Simulation summary

We ran PET-OMAD-S (machine-learned potential) on Be5Zr (P6/mmm) and found that its E_f is -0.25 eV/atom.
When Ge2Al2O5 (P-3m1) is calculated with DFT (LDA), the V/N is 10.6 Å^3/atom.
We ran DFT (PBEsol) on MoV3O8 (C2/m, monoclinic) and found that its frequency of the lowest Γ-point optical mode (negative values denote imaginary frequencies) is -132.4 cm-1.
We ran PET-OMat-S (machine-learned potential) on Fe2Pt3Mn3 (P-4m2, tetragonal) (remark: not the ground state) and found that its frequency of the lowest Γ-point optical mode (negative values denote imaginary frequencies) is 73.97 cm-1.
We ran rev-vdW-DF2 on HfSnS2Se2 (P3m1, trigonal) ((0001) biaxial strain, ε = +2%) and found that its out-of-plane strain ε_⊥ for the (0001) orientation is -1.272 %.
We ran DFT (PBEsol) on CaPb2AsBi (P3m1, trigonal) and found that its E_f is -0.26 eV/atom.
When rock-salt SrS is calculated with SevenNet-l3i5 (machine-learned potential), the V/N is 27.9 Å^3/atom. Experiment gives it a volume of 27.26 Å³/atom (diffraction).
When AlTaO4 (Cmmm, orthorhombic) is calculated with GW (G₀W₀@PBE), the calculated energy gap is 3.54 eV.
We ran PET-OMat-S (machine-learned potential) on YGa2AlN4 (P-42m, tetragonal) and found that its frequency of the lowest Γ-point optical mode (negative values denote imaginary frequencies) is 162.3 cm-1.
We ran optB88-vdW on Ca3La3Sn2 (Pmmm, orthorhombic) (remark: without LO-TO splitting) and found that its top zone-centre optical mode is 190 cm-1.
When ZrTi7N4 (Amm2) is calculated with PET-MAD-S 1.6 (machine-learned potential), the bulk modulus B_0 is 195 GPa.
When ordered Hf0.5Zr0.5N (P4/mmm, tetragonal) (-2% strain applied along the [100] axis) is calculated with PBEsol+SOC, the density of states within about 0.2 eV of the Fermi energy is 0.304 states/eV per atom and the mean Fermi speed is 10.05 10⁵ m/s.